According to PBEsol, rutile titanium dioxide (space group P4₂/mnm) has a volume of 10.3 Å^3/atom. When it is measured, the volume is 10.41 Å³/atom (diffraction).
At the mBEEF level, ZrW₂Mo₅ (space group I4/mmm) shows a volume of 15.9 Å^3/atom.